{"compound": "titanium molybdenum nitride (TiMo3N4)", "space_group": "No. 164", "system": "under biaxial strain of -1% in the (0001) plane", "method": "LDA", "density of states within about 0.2 eV of the Fermi level [states/eV per atom]": 0.390, "energy relative to the unstrained cell [meV/atom]": 4.863, "mean in-plane stress, positive in tension [GPa]": -7.834}
{"compound": "tantalum tin sulfide (TaSnS4)", "space_group": "No. 187", "method": "r2SCAN+rVV10", "density of states within about 0.2 eV of the Fermi level [states/eV per atom]": 0.472}
{"compound": "PbGe", "space_group": "I-4m2", "method": "PW91", "density of states within about 0.2 eV of the Fermi level [states/eV per atom]": 0.546, "mean Fermi velocity [10⁵ m/s]": 11.22}
{"compound": "VAsBr", "system": "sheet", "method": "PBEsol", "density of states within about 0.2 eV of the Fermi level [states/eV per atom]": 0.819, "spin polarisation near the Fermi level [%]": -26.80, "largest spin moment on one atom [μB]": 0.481}
{"compound": "intermetallic Ir2NiCu", "space_group": "No. 139", "system": "using the Co2NiCu cell parameters", "method": "WC", "density of states within about 0.2 eV of the Fermi level [states/eV per atom]": 1.240, "mean Fermi velocity [10⁵ m/s]": 3.631, "largest spin moment on one atom [μB]": 0.000}
{"compound": "ZnO", "space_group": "P42/mmc", "method": "RPBE+U", "remark": "doubtful", "density of states within about 0.2 eV of the Fermi level [states/eV per atom]": 0.019}
{"compound": "intermetallic DyRhIn5", "space_group": "No. 123", "method": "PBEsol", "density of states within about 0.2 eV of the Fermi level [states/eV per atom]": 1.037, "spin polarisation near the Fermi level [%]": -71.67, "largest spin moment on one atom [μB]": 4.551, "measured": "ordered moment 8.1 μB (for Dy)"}
{"compound": "titanium molybdenum sulfide (TiMoS4)", "space_group": "No. 187", "system": "[1-100] axis strained uniaxially by +1.5%", "method": "PBE", "remark": "doubtful: the average over energy may be far from the value at the Fermi level itself, and can even change the other way", "density of states within about 0.2 eV of the Fermi level [states/eV per atom]": 0.209}
{"compound": "strontium ruthenium niobium oxide (Sr2RuNbO6)", "space_group": "No. 123", "system": "under biaxial strain of +1% in the (001) plane", "method": "PBE", "density of states within about 0.2 eV of the Fermi level [states/eV per atom]": 0.251, "largest spin moment on one atom [μB]": 0.906, "energy relative to the unstrained cell [meV/atom]": 2.766, "mean in-plane stress, positive in tension [GPa]": 3.684}
{"compound": "WTaSSe3", "space_group": "No. 156", "method": "r2SCAN", "density of states within about 0.2 eV of the Fermi level [states/eV per atom]": 0.419}
{"compound": "Hf6GaPb", "space_group": "Pm-3", "method": "r2SCAN+rVV10", "density of states within about 0.2 eV of the Fermi level [states/eV per atom]": 0.973}
{"compound": "CrVO3", "space_group": "R3c", "system": "+3% shear strain between [1-100] and [11-20]", "method": "LDA", "density of states within about 0.2 eV of the Fermi level [states/eV per atom]": 0.507, "spin polarisation near the Fermi level [%]": -99.99, "largest spin moment on one atom [μB]": 2.248}
{"compound": "intermetallic CoAgAl", "space_group": "No. 216", "method": "LAK", "remark": "not the ground state", "density of states within about 0.2 eV of the Fermi level [states/eV per atom]": 0.793, "mean Fermi velocity [10⁵ m/s]": 4.635, "spin polarisation near the Fermi level [%]": -53.17, "largest spin moment on one atom [μB]": 2.145}
{"compound": "tin platinum selenide (SnPt2Se6)", "space_group": "No. 164", "method": "r2SCAN", "density of states within about 0.2 eV of the Fermi level [states/eV per atom]": 0.132}
{"compound": "europium zinc germanide (EuZn2Ge2)", "space_group": "No. 129", "system": "under biaxial strain of +3% in the (110) plane", "method": "PBEsol", "remark": "doubtful", "density of states within about 0.2 eV of the Fermi level [states/eV per atom]": 0.463, "spin polarisation near the Fermi level [%]": 55.73}
{"compound": "zirconium nitride (ZrN)", "space_group": "No. 194", "system": "under biaxial strain of +3% in the (0001) plane", "method": "r2SCAN", "density of states within about 0.2 eV of the Fermi level [states/eV per atom]": 0.247, "energy relative to the unstrained cell [meV/atom]": 38.54, "mean in-plane stress, positive in tension [GPa]": 16.61}
{"compound": "CdGa2Sb2", "space_group": "Cmmm", "method": "r2SCAN+rVV10", "density of states within about 0.2 eV of the Fermi level [states/eV per atom]": 0.448}
{"compound": "tantalum vanadium sulfide (TaVS5)", "space_group": "No. 107", "system": "external pressure of 4 GPa", "method": "PBEsol", "density of states within about 0.2 eV of the Fermi level [states/eV per atom]": 0.530}
{"compound": "intermetallic RhNi2Al3", "space_group": "No. 164", "method": "RPBE", "density of states within about 0.2 eV of the Fermi level [states/eV per atom]": 0.581}
{"compound": "Ru3SiGe4", "space_group": "No. 156", "system": "biaxially strained by -2.25% in the (0001) plane, cell otherwise fixed", "method": "SCAN", "density of states within about 0.2 eV of the Fermi level [states/eV per atom]": 0.668}
{"compound": "cobalt boride (CoB)", "space_group": "No. 62", "system": "[100] axis strained uniaxially by -3.6%", "method": "PBEsol", "remark": "doubtful", "density of states within about 0.2 eV of the Fermi level [states/eV per atom]": 0.118}
{"compound": "MoZrCN", "space_group": "No. 156", "system": "[0001] axis strained uniaxially by -3%", "method": "r2SCAN", "density of states within about 0.2 eV of the Fermi level [states/eV per atom]": 0.544, "mean Fermi velocity [10⁵ m/s]": 3.643, "uniaxial stress, positive in tension [GPa]": -7.457}
{"compound": "YPt2CdP", "space_group": "P4/nmm", "system": "on the lattice of YPt2InP", "method": "LDA", "density of states within about 0.2 eV of the Fermi level [states/eV per atom]": 0.468}
{"compound": "FeSe", "system": "sheet, +0.8% biaxial strain in its plane", "method": "PBE", "remark": "doubtful", "density of states within about 0.2 eV of the Fermi level [states/eV per atom]": 0.657, "energy relative to the unstrained cell [meV/atom]": 0.861, "mean in-plane stress, positive in tension [N/m]": 0.624}